{"formula": "Mg3ZnS2Te2", "sg": "Cmm2", "case": "sulfur-site selenium (Se_S), substituted fraction x = 1/8", "xc": "DFT (PBEsol)", "calculated widest gap near the Fermi level [eV]": 1.356, "calculated gap between filled and empty levels [eV]": 1.356}
{"formula": "InAlN2", "sg": "Pna21", "case": "nitrogen-site oxygen (O_N) (site 2 of 2), dopant: O, 12.5%", "xc": "RPBE", "calculated widest gap near the Fermi level [eV]": 1.298, "calculated gap between filled and empty levels [eV]": 0.000, "experiment": "Al0.5In0.5N (alloy, wurtzite, P63mc): optical gap 2.56 eV (film, sputtered on sapphire, degenerate n-type 10^20-10^21 cm-3, Burstein-Moss shifted)"}
{"formula": "Mg5ZnO6", "sg": "C2/m", "case": "neutral vacant oxygen site (Vac_O) (next to 6 Mg), supercell size: 24 atoms", "xc": "DFT (PBE)", "calculated widest gap near the Fermi level [eV]": 1.418, "calculated gap between filled and empty levels [eV]": 1.418}
{"formula": "Mo4S5Se3", "sg": "P3m1", "xc": "HSE06@PBE", "calculated widest gap near the Fermi level [eV]": 1.011, "calculated gap between filled and empty levels [eV]": 1.011}
{"formula": "K2ZrO3", "sg": "Pnma", "case": "neutral He interstitial, 24-atom cell", "xc": "PBE0@PBE", "calculated widest gap near the Fermi level [eV]": 6.231, "calculated gap between filled and empty levels [eV]": 6.231}
{"formula": "Na3VO4", "sg": "I-42m", "xc": "r2SCANh", "calculated widest gap near the Fermi level [eV]": 5.236, "calculated gap between filled and empty levels [eV]": 5.236}
{"formula": "InAl5N6", "sg": "P31m", "case": "aluminum-site tin (Sn_Al) (site 1 of 2), substituted fraction x = 1/15", "xc": "DFT (LDA)", "calculated widest gap near the Fermi level [eV]": 2.576, "calculated gap between filled and empty levels [eV]": 0.000}
{"formula": "orthorhombic SnS", "sg": "Pnma", "case": "tin-site gallium (Ga_Sn), dopant: Ga, 12.5%", "xc": "DFT (LDA)", "remark": "doubtful", "calculated widest gap near the Fermi level [eV]": 0.404, "calculated gap between filled and empty levels [eV]": 0.000, "experiment": "undoped SnS (Pnma): band gap 1.08 eV (300 K, optical absorption)"}
{"formula": "Ca2NCl", "sg": "R-3m", "case": "nitrogen-site germanium (Ge_N), substituted fraction x = 1/7", "xc": "DFT (PBEsol)", "calculated widest gap near the Fermi level [eV]": 1.049, "calculated gap between filled and empty levels [eV]": 0.000}
{"formula": "α-Li3N", "case": "neutral vacant nitrogen site (Vac_N), supercell size: 32 atoms", "xc": "hybrid DFT (HSE06)", "calculated widest gap near the Fermi level [eV]": 0.884, "calculated gap between filled and empty levels [eV]": 0.000, "experiment": "undoped Li3N (P6/mmm): band gap 2.2 eV (300 K)"}
{"formula": "Bi2O2S", "sg": "Fmmm", "xc": "hybrid DFT (HSE06)", "calculated widest gap near the Fermi level [eV]": 1.516, "calculated gap between filled and empty levels [eV]": 1.516}
{"formula": "ScZnAlO4", "sg": "R3m", "case": "neutral O vacancy (next to 1 Al and 3 Zn), under -3% of biaxial strain in the (0001) plane (on the ordered crystal's own axes), 28-atom cell", "xc": "r2SCAN+D3(BJ)-ATM", "calculated widest gap near the Fermi level [eV]": 3.086, "calculated gap between filled and empty levels [eV]": 3.086}
{"formula": "CdZn2S2Se", "sg": "Imm2", "xc": "revPBE+D3(BJ)", "calculated widest gap near the Fermi level [eV]": 1.225, "calculated gap between filled and empty levels [eV]": 1.225}
{"formula": "BaAlBO3F2", "sg": "P-62c", "xc": "DFT (PBEsol)", "calculated widest gap near the Fermi level [eV]": 6.291, "calculated gap between filled and empty levels [eV]": 6.291, "experiment": "optical gap 7.52 eV (UV absorption edge)"}
{"formula": "Cd3ZnS4", "sg": "P-43m", "case": "neutral vacant sulfur site (Vac_S), supercell size: 32 atoms", "xc": "B3LYP", "calculated widest gap near the Fermi level [eV]": 3.062, "calculated gap between filled and empty levels [eV]": 3.062}
{"formula": "Sc2Ge2S5", "sg": "P-3m1", "xc": "rev-vdW-DF2", "calculated widest gap near the Fermi level [eV]": 0.946, "calculated gap between filled and empty levels [eV]": 0.946}